r2SCAN run on Mn-Co-Al compound MnCo2Al3 (P4/mmm) finished: formation enthalpy = -0.45 eV atom⁻¹
r2SCAN run on CdAl2O4 (cadmium aluminate) (R-3) finished: formation enthalpy = -2.72 eV atom⁻¹; vs measured: CdAl2O4 (Fd-3m): formation enthalpy -1917 kJ/mol (298 K, Kubaschewski's thermochemical tables)
r2SCAN+rVV10 run on Li2Mg12ScAlO16 (P4/mmm) finished: formation enthalpy = -3.04 eV atom⁻¹
r2SCAN+U run on Ca2V2O7 (P21/c) finished: formation enthalpy = -2.90 eV atom⁻¹; vs measured: Ca2V2O7 (P-1): formation enthalpy -3083 kJ/mol (298 K, Kubaschewski's thermochemical tables)
r2SCAN+U run on NaNiIO6 (P312) finished: formation enthalpy = -0.84 eV atom⁻¹
r2SCAN run on tantalum niobium boride TaNb2B2 (P4/mbm) finished: formation enthalpy = -0.73 eV atom⁻¹
r2SCAN run on CoGe (cobalt monogermanide) (P-62m) finished: formation enthalpy = -0.07 eV atom⁻¹
HSE06 run on Zn3Al2As4 (Amm2) finished: formation enthalpy = -0.30 eV atom⁻¹
r2SCAN+D4 run on zirconium niobium telluride ZrNb2Te6 (P-31m) finished: formation enthalpy = -0.67 eV atom⁻¹
r2SCAN+U run on MoO3-II (P21/m) finished: formation enthalpy = -1.87 eV atom⁻¹; vs measured: MoO3 (Pnma): formation enthalpy -712 kJ/mol (298 K)
r2SCAN+rVV10 run on TiSnSi2Se6 (P-31c) finished: formation enthalpy = -0.68 eV atom⁻¹
HSE06 run on Al2TeO6 (P42/mnm) finished: formation enthalpy = -2.22 eV atom⁻¹
r2SCAN run on LiErMgWN4 (Pc) finished: formation enthalpy = -1.21 eV atom⁻¹
HSE06+D3 run on AgScP2S6 (P-31c) finished: formation enthalpy = -0.79 eV atom⁻¹
HSE06 run on KGa3Al2SnP6 (P63mc) finished: formation enthalpy = -0.54 eV atom⁻¹
r2SCAN+rVV10 run on LiPo4Te3 (Immm) finished: formation enthalpy = -0.17 eV atom⁻¹
r2SCAN+U run on NaBa7Fe2Ti3Nb3O24 (R3m) finished: formation enthalpy = -3.09 eV atom⁻¹
r2SCAN run on Ni-Pt compound Ni3Pt7 (C2/m) finished: formation enthalpy = -0.09 eV atom⁻¹; vs measured: Pt0.7Ni0.3 (alloy, Fm-3m): formation enthalpy -7.238 kJ/mol (298 K, solid solution, from solid Pt and Ni)
r2SCAN+U run on samarium manganese oxide Sm2Mn2O7 (Fd-3m) finished: formation enthalpy = -2.83 eV atom⁻¹
r2SCAN+rVV10 run on ScIn5Se3S6 (P63cm) finished: formation enthalpy = -0.92 eV atom⁻¹
r2SCAN+rVV10 run on Mg3Al2C2S2 (P-3m1) finished: formation enthalpy = -0.81 eV atom⁻¹
r2SCAN run on Pd-Pt-Al compound PdPt2Al6 (P-3m1) finished: formation enthalpy = -0.85 eV atom⁻¹
r2SCAN run on ScAsS (P3m1) finished: formation enthalpy = -1.45 eV atom⁻¹
r2SCAN+rVV10 run on NaMo3Re3Te6Se2 (R3) finished: formation enthalpy = -0.41 eV atom⁻¹
r2SCAN+rVV10 run on magnesium aluminum selenide MgAl2Se4 (I-4) finished: formation enthalpy = -1.15 eV atom⁻¹
r2SCAN+U run on Rb6TlMnO6 (P21) finished: formation enthalpy = -1.45 eV atom⁻¹
r2SCAN run on La-Hg compound LaHg2 (P6/mmm) finished: formation enthalpy = -0.58 eV atom⁻¹
r2SCAN run on Cu4Si2SeS5 (Cm) finished: formation enthalpy = -0.51 eV atom⁻¹
r2SCAN run on titanium vanadium oxide Ti2V2O9 (C2/c) finished: formation enthalpy = -2.84 eV atom⁻¹
r2SCAN run on Li3Ag5Si4P8 (P1) finished: formation enthalpy = -0.30 eV atom⁻¹
r2SCAN+rVV10 run on iridium silicide IrSi2 (P4/mmm) finished: formation enthalpy = -0.15 eV atom⁻¹
optB86b-vdW run on 2H-tungsten diselenide (P63/mmc) finished: formation enthalpy = -0.55 eV atom⁻¹; vs measured: formation enthalpy -185.3 kJ/mol (298 K)